Computed values

| compound | symmetry | system | method | remark | volume [Å³/atom] | lab value |
|---|---|---|---|---|---|---|
| ordered KSe₀.₅S₀.₅ | #186 | (0001) biaxial strain, ε = +4.5% | r2SCAN+D3(BJ)-ATM | - | 33 | - |
| AlBNP | Pmc21 | +1% biaxial strain in the (001) plane | PBEsol | - | 12 | - |
| hcp elemental cadmium | #194 | at 6 GPa | PBEsol | doubtful: the k-mesh, or the interpolation on it, may be too coarse | 19 | Cd (P63/mmc) at ambient pressure: volume 21.59 Å³/atom (diffraction) |
| NSnTi₂ | #166 | - | MS-PBEl | - | 15 | - |
| BiLaO₆Ra₂ | #12 | - | LDA | - | 17 | - |
| GeO₄Pt | #65 | - | r²SCAN | - | 10 | - |
| IrPdPt₂ | #123 | - | r²SCAN | - | 15 | - |
| BaGa2SiN4 | I-42m | - | PET-MAD-S 1.6 (machine-learned potential) | - | 13 | - |
| tin dichloride | #11 | - | SevenNet-l3i5 (machine-learned potential) | - | 32 | SnCl2 (Pnma): volume 26.49 Å³/atom (diffraction) |
| IrRu₃ | #25 | - | MACE-MPA-0 (machine-learned potential) | - | 14 | - |
| Pt5Au | Cmmm | - | HISS+SOC | - | 15 | - |
| Bi₆Ga₅In | #156 | - | PBEsol | - | 33 | - |
| CdLiNaO₄Ti | #82 | - | MS-PBEl | - | 14 | - |
| ordered Sr₁.₇₅Ca₀.₂₅N | #160 | - | HSE06 | - | 29 | - |
| titanium(I) fluoride | #166 | (0001) biaxial strain, ε = +1% | rVV10 | - | 14 | - |
| Rh₃SbZn₂ | #164 | +1% [112̄0] uniaxial strain | HSE06 | - | 15 | - |